DFT results

formula, space group, case, theory, remark, result, measured
Li3SbTe4, P-43m, "As(Te), 1 in 16", HSE06, doubtful, calculated maximum gap around the Fermi energy 0.985 eV, -
ordered Mg0.4Zn0.6O, R3m, "Cd(Zn) (site 2 of 3), 1 in 9", BLYP, -, calculated maximum gap around the Fermi energy 1.306 eV; calculated energy gap between occupied and unoccupied states 1.306 eV, "Mg0.4Zn0.6O (alloy, wurtzite, P63mc): optical gap = 4.35 eV (film, 298 K, approximate, excitonic absorption edge, barrier layers, optical transmittance)"
AgP2BiSe6, R-3, -, r2SCAN+D3(BJ), -, calculated maximum gap around the Fermi energy 1.672 eV; calculated energy gap between occupied and unoccupied states 1.672 eV, "band gap = 1.4 eV (powder, 295 K, diffuse reflectance)"
ordered Mg0.5Zn0.5O, P3m1, "Cu(Zn), 1 in 9", HSE06, doubtful, calculated maximum gap around the Fermi energy 2.772 eV, "Mg0.5Zn0.5O (alloy, P63mc): band gap = 4.5 eV (film)"
NaBiTi2O6, R3, "neutral V(Ti) (6-fold site), 30-atom cell", PBE0, doubtful, calculated maximum gap around the Fermi energy 2.561 eV, "undoped Bi0.5Na0.5TiO3 (rhombohedral perovskite, R3c): band gap = 3.07 eV (powder, UV-vis absorption)"
spinel Si3N4, -, "Ga(Si) (4-fold site), 1 in 12", PBE+D3(BJ), -, calculated maximum gap around the Fermi energy 3.386 eV; calculated energy gap between occupied and unoccupied states 0.000 eV, "undoped Si3N4 (cubic spinel, Fd-3m): band gap = 4.8 eV (powder, soft X-ray absorption and emission spectroscopy)"
ordered Ge0.5Si2.5N4, I-4, "Ga(Si) (site 1 of 2), 1 in 10", PBEsol, -, calculated maximum gap around the Fermi energy 3.551 eV; calculated energy gap between occupied and unoccupied states 0.000 eV, -
2H-MoTe2, -, "neutral V(Mo), 24-atom cell", HSE06, "doubtful: the step to a band edge, which was taken from another method's bands, may not hold here", calculated maximum gap around the Fermi energy 0.238 eV; calculated energy gap between occupied and unoccupied states 0.238 eV, "undoped MoTe2 (2H, P63/mmc): band gap = 1.0 eV"
InGaAl2P4, P-42m, "Pb(In), 1 in 4", LDA, "doubtful: the moment doesn't fit the electron count, so bands are partly filled on this k-mesh", calculated maximum gap around the Fermi energy 0.990 eV; calculated energy gap between occupied and unoccupied states 0.000 eV, -
columbite-type SnO2, -, -, HSE06, -, calculated maximum gap around the Fermi energy 2.670 eV; calculated energy gap between occupied and unoccupied states 2.670 eV, "SnO2 (Pbcn): band gap = 3.74 eV (film, optical transmission)"
SiO2, R32, "Bi(Si), 1 in 9", PBE+D3(BJ), -, calculated maximum gap around the Fermi energy 3.426 eV; calculated energy gap between occupied and unoccupied states 0.425 eV, "undoped SiO2 (quartz, P3121): band gap = 9.0 eV (approximate)"
skippenite (Bi2Se2Te), -, "Ge(Bi), 1 in 14", HSE03, -, calculated maximum gap around the Fermi energy 0.622 eV; calculated energy gap between occupied and unoccupied states 0.000 eV; total spin moment per cell 1 Bohr magnetons; highest spin magnetic moment among all atomic sites 0.070 Bohr magnetons, "undoped Bi2Se2Te (alloy, R-3m): band gap = 0.25 eV (ARPES at 10-80 K)"
MgZnW2O8, P2, "F(O) (site 3 of 4), 1 in 16", HSE06@PBE, -, calculated maximum gap around the Fermi energy 3.423 eV; calculated energy gap between occupied and unoccupied states 1.410 eV; total spin moment per cell 1 Bohr magnetons; highest spin magnetic moment among all atomic sites 0.612 Bohr magnetons, -
LaY2LuO6, Pm, "neutral V(Y) (4-fold site), 30-atom cell", PBE, -, calculated maximum gap around the Fermi energy 3.452 eV; calculated energy gap between occupied and unoccupied states 0.000 eV, -
Cr2S3, R-3, "neutral Cr vacancy (site 3 of 3), 30-atom cell", PBE0, "doubtful: the moment doesn't fit the electron count, so bands are partly filled on this k-mesh", calculated maximum gap around the Fermi energy 0.869 eV; calculated energy gap between occupied and unoccupied states 0.000 eV; total spin moment per cell 0.500 Bohr magnetons; highest spin magnetic moment among all atomic sites 2.883 Bohr magnetons, "undoped Cr2S3 (R-3): band gap = 0.98 eV (powder, UV-Vis absorption)"
NaCl-type CsCl, -, "S(Cl), 1 in 16", PBE, -, calculated maximum gap around the Fermi energy 3.603 eV; calculated energy gap between occupied and unoccupied states 0.000 eV, undoped CsCl (Pm-3m): band gap = 8.3 eV